Computed values

Compound & Symmetry & Functional & Remark & net magnetic moment μ [μB/atom] & experimental value \\
\hline
K3CuF6 & P21/c & DFT-r2SCAN & the magnetic order is undecided & 0.0 & - \\
hexagonal Co5 Y1 & P6/mmm & DFT-r2SCAN & - & 1.3 & saturation moment per atom = 1.402 μB (CaCu5 type hexagonal, single crystal, 4 K, SQUID magnetometry) \\
orthorhombic B2 Fe1 & Pmmn & DFT-r2SCAN & - & 0.0 & - \\
BaTeO3 & P21/m & r2SCAN+D3 & - & 0.0 & - \\
trigonal I3 La3 Li1 N1 & P$\bar{3}$1m & r2SCAN+rVV10 & - & 0.0 & - \\
monoclinic Cl4 H2 O2 & P2$_{1}$/c & r2SCAN+D3 & - & 0.0 & - \\
monoclinic Cr1 Cu2 O4 V1 & P2/m & r2SCAN+U & the magnetic order is undecided & 0.0 & - \\
rhombohedral F6 Fe1 Li1 & R$\bar{3}$ & DFT-PBE & - & 0.0 & - \\